DFT results

In the lab, CaB6 (Pm-3m) shows a Young's modulus of 452 GPa (CaB6 type). LDA gives CaB6 [#221] a G_Hill of 87.22 GPa, a VRH Young's modulus of 220.5 GPa, a C11 of 454.6 GPa, a C12 of 6.10 GPa, a C44 of 40.60 GPa and a Poisson's ratio (Hill) of 0.264. HSE06 predicts that HfGeTi2O8 [#25] has a calculated band gap E_g of 3.87 eV. SevenNet-l3i5+D3(BJ) (machine-learned potential) predicts that ordered GaP0.4As0.4Sb0.2 [#44] has a lowest optical phonon frequency at Γ (imaginary shown as negative) of 50.10 cm-1. Experiment gives PbZrO3 (Pbam) a density of 8.3 g/cm³. PBEsol gives PbZrO3 [#62] a crystal density of 8.257 g/cc, a nearest-neighbor distance averaged over all atoms of 2.186 angstrom, a cell parameter a of 5.831 angstrom, a unit-cell parameter b of 8.224 angstrom, a unit cell dimension c of 5.811 angstrom and a minimum Pb–neighbor distance d_min of 2.529 angstrom. In the lab, Mg0.5Zn0.5O (alloy, P63mc) shows a band gap of 4.5 eV (film). SCAN gives ordered Mg0.5Zn0.5O [#156] a calculated band gap E_g of 1.74 eV. r2SCAN gives calcite-type AlBO3 a calculated lowest direct bandgap of 6.856 eV. PBE+D3(BJ) gives ordered W0.5Mo0.5S1.5Se0.5 [#156] an atomic volume of 17.9 Å³ per atom. PBEsol gives CuPt-ordered GaAs0.5Sb0.5 [#160] (at 1.5 GPa) a mean density of states in a window of roughly ±0.2 eV centred on E_F of 0.023 states/eV per atom. PBE+D3 gives Janus SnSSe a calculated lowest direct bandgap of 0.828 eV. revPBE gives CuAu-I ordered In0.5Ga0.5As (+0.75% biaxial strain in the (001) plane) an E_strain of 0.680 meV/atom and a mean in-plane stress σ_∥ (positive = tensile) of 0.596 GPa. r2SCAN gives VSeTe [P-3m1] (P-3m1 order with 25% unlike pairs) (remark: doubtful: it includes the strain energy of another functional's geometry) a heat of formation of -0.60 eV atom⁻¹. As measured, Li (Im-3m) has a shear modulus of 4.24 GPa, a Young's modulus of 11.7 GPa (bcc), a C11 of 13.42 GPa (bcc, single crystal, 298 K) and a C12 of 11.3 GPa (single crystal). PW91 gives Li [Im-3m] a mean density of states in a window of roughly ±0.2 eV centred on E_F of 0.473 states/eV per atom, a Fermi velocity averaged over the Fermi surface of 8.445 10⁵ m/s, a G_Hill of 4.21 GPa, a VRH Young's modulus of 11.44 GPa, a C11 of 13.71 GPa and a C12 of 13.35 GPa. MACE-MPA-0 (machine-learned potential) predicts that PbSrHf2O6 [Pmm2] has a lowest optical phonon frequency at Γ (imaginary shown as negative) of 38.17 cm-1. LAK predicts that rock-salt HfN (-3% uniaxial strain along [001]) (remark: without LO-TO splitting) has a highest optical phonon frequency at Γ of 571 cm-1. LDA gives a sheet of InGaS2 an average in-plane Young's modulus of the sheet of 70.97 N/m. Measurements on Si3N4 (P63/m) at ambient pressure find a volume of 10.40 Å³/atom (295 K, diffraction). PBE+D4 gives spinel Si3N4 (at 16 GPa) an atomic volume of 7.9 Å³ per atom. When ZnAl2S4 (Fd-3m) is measured, the volume is 17.88 Å³/atom (diffraction). PET-OMat-S (machine-learned potential) gives ZnAl2S4 [Fd-3m] an atomic volume of 18.3 Å³ per atom. PBEsol predicts that a two-dimensional crystal of MoSSe has a cell parameter a of 3.203 angstrom, a unit-cell parameter b of 5.540 angstrom, a nearest-neighbor distance averaged over all atoms of 2.430 angstrom and a distance between the outermost atomic planes of 3.363 angstrom. PBE predicts that PdPtSbP [P3m1] has a mean density of states in a window of roughly ±0.2 eV centred on E_F of 0.492 states/eV per atom and a Fermi velocity averaged over the Fermi surface of 5.893 10⁵ m/s. PBEsol predicts that Zr2Ti2CoPt [#12] has a mean density of states in a window of roughly ±0.2 eV centred on E_F of 0.952 states/eV per atom. GW (G0W0 from PBE) predicts that Al3PAs2 [#156] (+0.5% biaxial strain in the (0001) plane) has a calculated lowest direct bandgap of 2.975 eV. PBE predicts that HfNbCN [#160] has a cell parameter a of 3.194 angstrom, a unit cell dimension c of 15.74 angstrom, a crystal density of 10.66 g/cc, a nearest-neighbor distance averaged over all atoms of 2.246 angstrom, a shortest N nearest-neighbour distance of 2.282 angstrom and a d_max from N to its first coordination shell of 2.288 angstrom. PBE predicts that ordered Mg0.5Hg0.5Se0.75Te0.25 [#156] (remark: doubtful: the gap is so narrow that the bands may be crossed or inverted) has a calculated lowest direct bandgap of 0.020 eV. PBE predicts that Re3B [#63] has a heat of formation of -0.20 eV atom⁻¹. WC gives BiSbSe3 [#9] (-1% biaxial strain in the (100) plane) an atomic volume of 26.5 Å³ per atom. PBE predicts that ordered Ta0.6Nb0.4Ru [#10] (+2.25% shear strain between [001] and [010]) has a nearest-neighbor distance averaged over all atoms of 2.642 angstrom, a shortest Nb nearest-neighbour distance of 2.662 angstrom and a d_max from Nb to its first coordination shell of 3.081 angstrom. MS2 predicts that IrNiGeSi [#26] (+3.6% uniaxial strain along [001]) has a mean density of states in a window of roughly ±0.2 eV centred on E_F of 0.374 states/eV per atom. PBE gives ScHf5 [#189] a mean density of states in a window of roughly ±0.2 eV centred on E_F of 0.680 states/eV per atom. PBE+U gives VCr2O6 [#136] a cell parameter a of 4.561 angstrom and a unit cell dimension c of 8.837 angstrom. In the lab, unstrained PtSn4 (Ccce) shows a volume of 23.39 Å³/atom (diffraction). MACE-MPA-0 (machine-learned potential) predicts that PtSn4 [#68] (-1.5% biaxial strain in the (001) plane) has an atomic volume of 24.1 Å³ per atom. PBE predicts that AgAl3 [#221] has a crystal density of 4.624 g/cc, a nearest-neighbor distance averaged over all atoms of 2.883 angstrom, a cell parameter a of 4.078 angstrom and a ⟨d_NN⟩ (Ag site, 12-fold coordination) of 2.883 angstrom. PET-OMAD-S (machine-learned potential) gives SnSi3CGe3 [#8] a G_Hill of 41.27 GPa and a VRH Young's modulus of 105.9 GPa.